Simulation summary

Calculations on ordered CuCl0.5Br0.5 (P3m1) ((0001) in-plane biaxial strain of +1.6%) with GFN1-xTB (tight binding) yield a conduction-band effective mass of 0.39 m0.
With HSE06, we obtain for a two-dimensional crystal of ScAlO3 a theoretical E_gap of 3.76 eV.
Calculations on Hf5Si4N (R-3m) with PBEsol yield a volume per atom of 16.9 Å3/atom.
With PBE, we obtain for YbO (Fm-3m) (remark: 4f levels left out) a directional harmonic mean hole mass ⟨1/m_h*⟩⁻¹ of 0.671 m0.
Calculations on Ag2TaNbO6 (R3) with MACE-MPA-0 (machine-learned potential) yield a volume per atom of 12.7 Å3/atom.
Calculations on Cs2FeAs2O7 (Cc) with r2SCAN yield a magnetization M of 0.00 μB/atom.
With PET-OMAD-S+D3(BJ) (machine-learned potential), we obtain for CdZnSSe (P3m1) an E_f of -0.60 eV per atom.
Calculations on Fe2PtNi5 (Pmm2) with EAM (force field) yield a compression modulus of 175 GPa.
When Li3N (P6/mmm) is measured, the static permittivity is 6 (along c, infrared reflectivity). With PBEsol, we obtain for α-Li3N (remark: doubtful) a static relative permittivity of 11.0.
Calculations on Al2Cu (P-3m1) ((0001) in-plane biaxial strain of +2.4%) with PBE yield a mean density of states in a window of roughly ±0.2 eV centred on E_F of 0.248 states/eV per atom and a mean in-plane normal stress in the tension-positive convention of 3.801 GPa.
With MACE-MPA-0 (machine-learned potential), we obtain for ordered Ta0.5Nb0.5O2 (Cmmm) a lowest zone-center optical phonon frequency (negative if imaginary) of 86.33 cm-1.
When Ni (cubic close-packed, Fm-3m) is measured, the density is 8.902 g/cm³ (298 K). When Ni (fcc, Fm-3m) is measured, a = 3.524 Å. Calculations on Ni (non-spin-polarized) with PBEsol yield a unit-cell parameter a of 3.456 Å, a crystal density of 9.448 g cm⁻³ and a ⟨d_NN⟩ of 2.443 Å.
Calculations on GaB4P5 (Cm) with PET-OMat-S (machine-learned potential) yield a compression modulus of 128 GPa.
Calculations on Ge4WSiO8 (P2/m) with PET-MAD-S 1.6 (machine-learned potential) yield a lowest zone-center optical phonon frequency (negative if imaginary) of 91.94 cm-1.
Calculations on NiAl2 (I4/mmm) ((001) in-plane biaxial strain of +1%) with r2SCAN yield a mean density of states in a window of roughly ±0.2 eV centred on E_F of 0.247 states/eV per atom and a mean Fermi velocity ⟨v_F⟩ of 8.224 10⁵ m/s.
Calculations on In5P3As2 (R3m) with PBE yield a volume per atom of 27.7 Å3/atom.
With SevenNet-0 (machine-learned potential), we obtain for Zr6PdZn (Pm-3) a lowest zone-center optical phonon frequency (negative if imaginary) of 45.67 cm-1.
Calculations on rhombohedral BiAlO3 (R3c) ((0001) in-plane biaxial strain of -2%) with r2SCAN yield a strain energy per atom of 12.77 meV per atom and a mean in-plane normal stress in the tension-positive convention of -9.252 GPa.
With PBEsol, we obtain for LuCuNBr (P3m1) (on the lattice of LuCuNI) a theoretical E_gap of 1.44 eV.
With LDA, we obtain for LuInN2 (P3m1) a lowest zone-center optical phonon frequency (negative if imaginary) of 92.63 cm-1.
As measured, LaPO4 (monoclinic, P21/c) has a formation enthalpy of -1912.5 kJ/mol (298 K). Calculations on xenotime-type LaPO4 with r2SCAN (remark: doubtful: it includes the strain energy of another functional's geometry) yield an E_f of -3.32 eV per atom.
With PBE+D3, we obtain for a two-dimensional crystal of SnCuO2 an E_vac − E_F of 5.06 eV.
With PBEsol, we obtain for PbSi5C5Sn (Cm) an E_f of 0.49 eV per atom.
Measurements on MgTe (P63mc) find a band gap of 3.49 eV (β, wurtzite, direct). Calculations on wurtzite MgTe with TPSS yield a theoretical E_gap of 2.84 eV.
Calculations on PbZrO2Se (P4/mmm) with PBEsol yield an E_f of -1.87 eV per atom.
With PBE, we obtain for CrMoN2 (P-3m1) (+3% biaxial strain in the (0001) plane, other dimensions held) (remark: doubtful) a ⟨d_NN⟩ of 2.113 Å, a shortest N–neighbor distance in the first coordination shell of 2.084 Å and a distance from nitrogen to the furthest atom in its first coordination sphere of 2.200 Å.
Calculations on CoNi2Sn6 (I4/mmm) with PW91 yield an E_f of -0.15 eV per atom.
With PBE, we obtain for InGaTeSe (P2/m) (uniaxial ε_[001] = +1.6%, ε_⊥ = 0) a mean density of states in a window of roughly ±0.4 eV centred on E_F of 0.391 states/eV per atom, a strain energy per atom of 0.926 meV per atom and a uniaxial stress σ (positive in tension) of 0.765 GPa.
When In0.5Al0.5N (alloy, wurtzite, P63mc) is measured, the optical gap is 2.56 eV (film, sputtered on sapphire, degenerate n-type 10^20-10^21 cm-3, Burstein-Moss shifted). Calculations on ordered In0.5Al0.5N (P3m1) (1.5 GPa) with B3LYP yield a theoretical E_g (direct) of 2.454 eV.
With MACE-MPA-0 (machine-learned potential), we obtain for BAlSb2 (P-4m2) (under uniaxial strain of -1.2% in the [110] direction) a volume per atom of 23.7 Å3/atom.
Calculations on In2Al4N5P (P3m1) with PET-MAD-S 1.6 (machine-learned potential) yield a compression modulus of 153 GPa.
With r2SCAN, we obtain for β-brass (CuZn) (Pm-3m) (-3.6% biaxial strain in the (110) plane) a mean density of states in a window of roughly ±0.2 eV centred on E_F of 0.228 states/eV per atom, a mean Fermi velocity ⟨v_F⟩ of 13.75 10⁵ m/s, a strain energy per atom of 29.63 meV per atom and a mean in-plane normal stress in the tension-positive convention of -11.95 GPa.